DFT results

Ir₂MnSn₄ (R-3m)
functional: PBEsol
remark: not the ground state; without LO-TO splitting
highest Γ-point phonon frequency: 173 cm^-1

Ag₄BaSr₂ (Immm)
functional: PET-OMat-S (machine-learned potential)
remark: without LO-TO splitting
highest Γ-point phonon frequency: 124 cm^-1

ordered Ga₀.₆Al₀.₄P₀.₈Sb₀.₂ (Imm2)
functional: GFN1-xTB (tight binding)
remark: without LO-TO splitting
highest Γ-point phonon frequency: 404 cm^-1

C₁₀H₄Br₄N₂ (Cc), under an applied pressure of 2 GPa
functional: r²SCAN+D3(BJ)
remark: without LO-TO splitting
highest Γ-point phonon frequency: 3230 cm^-1

Rh2CoSi (I4/mmm)
functional: LDA
remark: without LO-TO splitting
highest Γ-point phonon frequency: 304 cm^-1

C₄H₆N₂S₂Pb (Pmmn)
functional: SevenNet-0+D3(BJ) (machine-learned potential)
remark: without LO-TO splitting
highest Γ-point phonon frequency: 3154 cm^-1

C₁₃H₁₂N₂O₂ (P-1), under an applied pressure of 1 GPa
functional: PET-OMat-S+D3(BJ) (machine-learned potential)
remark: without LO-TO splitting
highest Γ-point phonon frequency: 3142 cm^-1

ordered Mg₀.₅Zn₀.₅S₀.₅Se₀.₅ (Pm), (001) in-plane biaxial strain of -1.6%
functional: PBEsol
remark: without LO-TO splitting
highest Γ-point phonon frequency: 366 cm^-1

Ti5Ir3 (Im-3m)
functional: HSE06
remark: without LO-TO splitting
highest Γ-point phonon frequency: 307 cm^-1

B₂In₃P₅ (P4/mmm)
functional: PET-OMat-S (machine-learned potential)
remark: without LO-TO splitting
highest Γ-point phonon frequency: 428 cm^-1

Y2Li2In (P4/mbm)
functional: PBEsol
remark: without LO-TO splitting
highest Γ-point phonon frequency: 416 cm^-1

B₆LaNi₁₂ (R-3m)
functional: PBEsol
remark: without LO-TO splitting
highest Γ-point phonon frequency: 631 cm^-1

ThCr2Si2-type BaCu₂S₂, +1.5% uniaxial deformation along [110]
functional: r2SCAN
remark: doubtful: the differences between the cells may be largely numerical noise or rounding; without LO-TO splitting
highest Γ-point phonon frequency: 296 cm^-1

C₂₆H₈Cl₂F₁₄N₂O₄ (P-1)
functional: HSE06+D3(BJ)
remark: without LO-TO splitting
highest Γ-point phonon frequency: 3236 cm^-1

BiHf (P2₁3)
functional: HSE06
remark: without LO-TO splitting
highest Γ-point phonon frequency: 158 cm^-1

HfNbS₆Zr (R3)
functional: rVV10
remark: without LO-TO splitting
highest Γ-point phonon frequency: 330 cm^-1

FeSb₂Ta₆ (P-62m)
functional: PBEsol
remark: without LO-TO splitting
highest Γ-point phonon frequency: 259 cm^-1

Ge₄SeSn₂Te₅ (C2/m)
functional: SevenNet-0 (machine-learned potential)
remark: without LO-TO splitting
highest Γ-point phonon frequency: 153 cm^-1

Nb2V3Mo (R-3m)
functional: HSE06
remark: without LO-TO splitting
highest Γ-point phonon frequency: 387 cm^-1

As₂Cd₂Sr (P-3m1), +1.6% axial strain along [0001] at fixed cross-section
functional: LDA
remark: without LO-TO splitting
highest Γ-point phonon frequency: 179 cm^-1

MgSn3 (Pm-3m)
functional: PET-OMat-S (machine-learned potential)
remark: without LO-TO splitting
highest Γ-point phonon frequency: 131 cm^-1

Hf7W6O30 (P3)
functional: MACE-MPA-0 (machine-learned potential)
remark: without LO-TO splitting
highest Γ-point phonon frequency: 882 cm^-1

FeRhPtNi (Pmmm)
functional: SevenNet-0 (machine-learned potential)
remark: without LO-TO splitting
highest Γ-point phonon frequency: 211 cm^-1

Ti2NbMoCo4Al4 (Cm)
functional: SevenNet-l3i5 (machine-learned potential)
remark: without LO-TO splitting
highest Γ-point phonon frequency: 379 cm^-1

IrLiO₆Pb₂ (R3)
functional: PBEsol
remark: without LO-TO splitting
highest Γ-point phonon frequency: 628 cm^-1

Hf2S3Se (Cm)
functional: MACE-MPA-0+D3(BJ) (machine-learned potential)
remark: doubtful: it relaxed to a cell whose proportions differ from the given one's by over 8%; without LO-TO splitting
highest Γ-point phonon frequency: 376 cm^-1

Sn5ZnSe5Te (Pmm2)
functional: SevenNet-l3i5 (machine-learned potential)
remark: without LO-TO splitting
highest Γ-point phonon frequency: 178 cm^-1

Zr2HgAl (P4/mmm)
functional: SOGGA
remark: without LO-TO splitting
highest Γ-point phonon frequency: 313 cm^-1

FeNi₂Te₄ (C2/m)
functional: PET-OMat-S (machine-learned potential)
remark: without LO-TO splitting
highest Γ-point phonon frequency: 197 cm^-1

FeO₃Ti (R-3c)
functional: MACE-MPA-0 (machine-learned potential)
remark: not the ground state; doubtful: it relaxed to a cell whose proportions differ from the given one's by over 8%; without LO-TO splitting
highest Γ-point phonon frequency: 710 cm^-1
measured: FeO3Ti (ilmenite, R-3): highest zone-centre phonon = 681.7 cm⁻¹ (300 K, Raman spectroscopy)

CoLi₇ (Fm-3m)
functional: PBEsol
remark: not the ground state; without LO-TO splitting
highest Γ-point phonon frequency: 446 cm^-1

Al5P3As2 (C2)
functional: GFN1-xTB (tight binding)
remark: without LO-TO splitting
highest Γ-point phonon frequency: 406 cm^-1